- Ti2Rh6B [Fm-3m], Ta on the Ti site, 1 in every 8 substituted: HSE06 hybrid DFT density of states N(E) averaged over approximately EF ± 0.4 eV 0.411 states/eV per atom
- Ta2MoCo9 [P-3m1]: TM density of states N(E) averaged over approximately EF ± 0.4 eV 0.844 states/eV per atom
- AgIn4 [I4/mmm]: DFT (PBEsol) (remark: without LO-TO splitting) highest Γ-point phonon frequency 115 cm^-1
- hexagonal Sb2Te [P-3m1], Cd substituting for Sb (site 3 of 3), 1 in 24: HSE06 hybrid DFT (remark: doubtful: it includes the strain energy of another functional's geometry) substitution energy 0.70 eV
- Au4FBr3 [Cmm2], Pt substituting for Au (next to 2 Br), 1 in 16: mBEEF (remark: doubtful) net spin magnetization integrated over the cell 0.334 Bohr magnetons, maximum atom-resolved spin moment 0.120 Bohr magnetons
- Cs2TlVSe4 [I-42m], (100) face, t_film = 8.4 Å: MACE-MPA-0 (machine-learned potential) surface energy 0.16 J/m^2
- BaSr3Mg4Ag4 [Amm2]: PET-OMat-S (machine-learned potential) V/N 29.6 Å^3/atom
- MgNb2Ir3 [P4/mmm], (110) face, t_film = 4.1 Å: PET-OMAD-S (machine-learned potential) surface energy 2.28 J/m^2
- Sc3Pt7Si4 [P-1], Nb on the Sc site (16-fold site), 1 in every 6 substituted: MACE-MPA-0 (machine-learned potential) substitution energy 1.91 eV
- Hf2AgCu [P4mm], (110) surface, 11.7 Å film: GAM density of states N(E) averaged over approximately EF ± 0.2 eV 0.627 states/eV per atom
- Na2CuF4 [P21/c], (010) face, t_film = 4.6 Å: DFT-LDA maximum atom-resolved spin moment 0.629 Bohr magnetons
- MoGeSi [P4/nmm], (100) face, t_film = 8.5 Å: r2SCAN meta-GGA density of states N(E) averaged over approximately EF ± 0.2 eV 0.463 states/eV per atom
- Mg5Zn [P-6m2], (11-20) surface, 9.4 Å film: PET-OMat-S (machine-learned potential) surface energy 0.64 J/m^2
- Hf6InGaN [P3m1]: mBEEF E_form -0.58 eV per atom
- Sr3Cu2O5 [Immm]: HISS density of states N(E) averaged over approximately EF ± 0.4 eV 0.145 states/eV per atom
- IrCuAl2 [Cmme], Si substituting for Al (12-fold site), 1 in 24: r2SCAN meta-GGA substitution energy 1.02 eV
- Pd5AuAs [P4/mmm], Zn substituting for Pd (11-fold site), 1 in 20: HISS density of states N(E) averaged over approximately EF ± 0.4 eV 0.318 states/eV per atom
- U2W [I4/mmm], (100) face, t_film = 6.8 Å: r2SCAN meta-GGA average nearest-neighbour interatomic distance 2.642 Å, film thickness measured between the outermost atomic centers 4.735 Å, minimum atomic pair distance r_min 2.571 Å
- HfMoSi4 [P4/mmm], neutral Si vacancy (14-fold site), cell size N_atoms = 24: BEEF-vdW density of states N(E) averaged over approximately EF ± 0.4 eV 0.444 states/eV per atom
- Co2Cu2Al [I4/mmm]: EAM (force field) c44 85.30 GPa, ν_VRH 0.356, polycrystalline longitudinal elastic wave velocity vl 4.300 km/s, transverse sound velocity vt of the polycrystalline aggregate 2.035 km/s, elastic Debye temperature θD 294.5 K
- ordered Ba0.5Sr0.5 [I41/amd], (001) face, t_film = 9.6 Å: r2SCAN meta-GGA WF 2.43 eV
- Fe2Co5Ni5 [C2/m], neutral Fe antisite on the Ni site (next to 5 Co, 3 Fe and 4 Ni), 36-atom host supercell, chemical potentials taken from the elemental phases: DFT (PBEsol) ΔEf 0.17 eV
- ordered In0.5Al0.5P [Aem2], Pb on the In site (site 1 of 2), 1 in every 8 substituted: MGGAC calculated max. energy gap near EF 1.078 eV, calculated gap between the highest occupied and lowest unoccupied levels 0.000 eV [measured: In0.5Al0.5P (zincblende random alloy, F-43m): smallest direct gap 2.6 eV (film, low-temperature optical absorption)]
- Co4Pt5Cu [P4/mmm], (110) surface, 7.6 Å film: DFT (PBEsol) magnetization M 0.96 μ_B/atom
- ordered WSi1.5Ge0.5 [Amm2]: r2SCAN meta-GGA V/N 13.8 Å^3/atom
- ordered PbS0.6Se0.4 [C2/m], (100) face, t_film = 12.2 Å: EV93 ionization energy 4.53 eV
- Ta2NbB6 [P-31m], Pb on the Ta site, 1 in every 6 substituted: DFT (PBEsol) density of states N(E) averaged over approximately EF ± 0.4 eV 0.333 states/eV per atom
- MgScNO [P4/mmm], neutral N vacancy, 32-atom host supercell, chemical potentials taken from the elemental phases: mBEEF ΔEf 4.65 eV
- Na3GaF6 [R-3], neutral F interstitial, 30-atom cell: DFT (PBEsol) net spin magnetization integrated over the cell 1 Bohr magnetons, maximum atom-resolved spin moment 0.550 Bohr magnetons
- AcOBr [P4/nmm], (100) face, t_film = 8.5 Å: HSE06 hybrid DFT calculated smallest valence-to-conduction band gap at the same k-point 4.958 eV
- TiMo2SiC4 [P3m1], (11-20) surface, 6.6 Å film: r2SCAN meta-GGA surface energy 1.93 J/m^2
- Mg2Zn3S3Te2 [R3m], (11-20) face, t_film = 6.1 Å: HSE06 hybrid DFT surface energy 0.37 J/m^2